First-principles data

According to GGA-PBEsol, Sr₂ZrTiO₆ (space group I4/m) has a volume per atom of 12.8 Å3/atom. According to r²SCAN, SrO (space group P42/mnm) (remark: doubtful: two programs disagree under PBEsol) has a volume per atom of 22.7 Å3/atom. As measured, SrO (Fm-3m) has a volume of 17.19 Å³/atom (298 K, diffraction). At the r²SCAN level, Hf₅ScRu₄Ga₂ (space group I4/mmm) shows a volume per atom of 17.2 Å3/atom. According to GGA-PBEsol, Zn4STe2Se (space group Pm) has a volume per atom of 24.3 Å3/atom. At the PET-OMAD-S (machine-learned potential) level, Nb3Mo5 (space group Im-3m) shows a volume per atom of 16.0 Å3/atom. At the GGA-PBEsol level, ZrSnO₄ (space group I4₁/a) shows a volume per atom of 11.4 Å3/atom. According to PET-OMat-S (machine-learned potential), SrLa₄ (space group I4/mmm) has a volume per atom of 39.9 Å3/atom. At the r²SCAN level, LaRhAsF (space group P4/nmm) shows a volume per atom of 17.8 Å3/atom. At the SevenNet-0 (machine-learned potential) level, HfZrTi2O8 (space group P2) shows a volume per atom of 10.8 Å3/atom. According to DFT-LDA, B₄Te₃SeS₄ (space group P1) has a volume per atom of 23.0 Å3/atom. At the GGA-PBEsol level, WO3 (space group R-3c) (remark: doubtful: two programs disagree under PBEsol) shows a volume per atom of 13.5 Å3/atom. When WO3 (P21/c) is measured, the volume is 13.24 Å³/atom (diffraction). At the HSE level, ZnO (space group Pbca) shows a volume per atom of 12.5 Å3/atom. Measurements on ZnO (P63mc) find a volume of 11.90 Å³/atom (298 K, diffraction).